Calculated properties

SnMnF6 (Fm-3m); hybrid DFT (HSE06) (remark: not the ground state; doubtful: two programs disagree under PBEsol); theoretical VBM–CBM gap 3.86 eV
CaZnOS (P63mc); PBEsol+U; theoretical VBM–CBM gap 3.09 eV [experiment: optical gap = 4.5 eV (the peak of the host exciton's band, not its onset, at 10 K, by luminescence excitation spectroscopy, on a powder)]
Au2S (Pn-3m); hybrid DFT (HSE06); theoretical VBM–CBM gap 3.01 eV
P2SSe2 (C2/m); GW (G0W0@r²SCAN); theoretical VBM–CBM gap 0.74 eV
Ag4TeS7 (P1), +3.6% biaxial strain parallel to (001); TASK; theoretical VBM–CBM gap 2.01 eV
V3Ta2TiN6 (P3m1), lattice fixed to that of TiTa2Nb3N6; r²SCAN+D3(BJ); theoretical VBM–CBM gap 0.00 eV
AlGe3C3N (Pm); HISS; theoretical VBM–CBM gap 3.36 eV
Cu2STe (P-4m2), ε_biax = +2.4% in the (100) plane, all other strains zero; DFT (r2SCAN); theoretical VBM–CBM gap 0.00 eV
Sr3SiO (Imma); revPBE0; theoretical VBM–CBM gap 1.31 eV [experiment: Sr3SiO (Pnma): optical gap = 0.84 eV (from a Tauc plot for a direct gap, at room temperature, by diffuse reflectance, on a pressed powder)]
CdMg2Te3 (Cmc2_1); hybrid DFT (HSE06); theoretical VBM–CBM gap 2.72 eV
Ge3SiO8 (Immm); AM05; theoretical VBM–CBM gap 2.52 eV
GaAl2YN4 (Pmm2); rMS-RPBEl; theoretical VBM–CBM gap 2.12 eV